Simulation summary

At the r2SCAN0 level, Li$_2$CO$_3$ (Cmc2$_1$, No. 36) shows an atomic volume of 9.4 Å^3/atom. Measurements on Li2CO3 (C2/c) find a volume of 9.74 Å³/atom (diffraction). At the DFT (r2SCAN) level, lead manganese sulfide (Pb$_3$MnS$_4$) (P4/nmm, No. 129) shows a maximum atomic magnetic moment μ$_{max}$ of 4.03 μ_B, a magnetization of 0.00 T and an energetic preference for ferromagnetism over the lowest-lying alternative ordering of -411 meV per magnetic atom. According to r2SCAN+rVV10, MgMnSn (P4/nmm) has a magnetic moment of 0.00 Bohr magnetons per atom. At the DFT (r2SCAN) level, ThSi2-type GdSi$_2$ shows a mass density of 6.08 g/cm^3, an E$_{compound}$ − E$_{competing}$ phases of 33 meV/atom, a cohesive energy per atom of 5.03 eV/atom and a D(E$_F$) of 0.46 per eV per atom. When GdSi2 (I41/amd) is measured, the density is 6.19 g/cm³ (tetragonal, theoretical density). At the hybrid DFT (HSE06) level, thallium copper gold sulfide (TlCuAu$_2$S$_2$) (C2/m, No. 12) shows a magnetic moment of 0.00 Bohr magnetons per atom. At the hybrid DFT (HSE06) level, indium titanium bromide (In$_2$TiBr$_6$) (R$\bar{3}$, No. 148) shows a calculated bandgap energy of 1.64 eV. According to DFT (r2SCAN), CaTa2O4 (Pnnm) has a magnetic moment of 0.00 Bohr magnetons per atom. At the DFT-PBE level, KCaI3 (Cmcm) shows a calculated lowest direct bandgap of 3.70 eV. At the r2SCAN+U level, Na5Fe2O8 (Cmm2) shows an E$_{form}$ of -1.38 eV/atom. According to DFT (r2SCAN), Mn2TeO6 (P-31c) has a calculated bandgap energy of 1.31 eV. According to DFT (r2SCAN), Rb$_4$OBr$_2$ (I4/mmm, No. 139) has an atomic volume of 36.5 Å^3/atom. Measurements on Rb4OBr2 (I4/mmm) find a volume of 36.52 Å³/atom (diffraction). At the DFT-PBE level, USbS (I4/mmm, No. 139) shows an atomic volume of 23.4 Å^3/atom.